Calculated properties

According to HSE06 hybrid DFT, Cu2Ag2SO [Cmm2] has a calculated bandgap of 1.87 eV. Experimentally, bulk BiTlS2 (R-3m) has a band gap of 0.4 eV. At the DFT (PBE) level, BiTlS2(11-20) surface [R-3m] (4.1 Å film) shows a calculated bandgap of 1.89 eV. According to r2SCAN meta-GGA, WGeSi(001) surface [Cmcm] (7.0 Å film) has a calculated bandgap of 0.00 eV. According to HSE06@PBE, a sheet of SnGeSe2 [P21/m] (1 layer) has a calculated bandgap of 1.23 eV. According to BLYP, IrRu [P-6m2] has a calculated bandgap of 0.00 eV. At the PBE0@PBE level, a 2D form of ZrSnF6 [P2/c] (2 layers) shows a calculated bandgap of 6.00 eV. According to HSE06@PBE, a 2D form of Sn2SSe [P21/m] (1 layer) has a calculated bandgap of 1.43 eV. According to DFT (PBEsol), Si2N2O [Cmc21] has a calculated bandgap of 4.82 eV. In the lab, bulk NbYO4 (monoclinic fergusonite, C2/c) shows a band gap of 4.55 eV (powder, UV-vis diffuse reflectance). According to DFT (PBE), NbYO4(001) surface [P2/c] (8.0 Å film) has a calculated bandgap of 3.57 eV. According to HSE06@PBE, Ga2SeS [P3m1] has a calculated bandgap of 1.88 eV. According to r2SCAN meta-GGA, oP10-CrB4 has a calculated bandgap of 0.00 eV. In experiments on Ir2LaSi2 (P4/nmm), the band gap is 0 eV (a metal, no gap). At the DFT (PBEsol) level, low-temperature Ir2LaSi2 shows a calculated bandgap of 0.00 eV.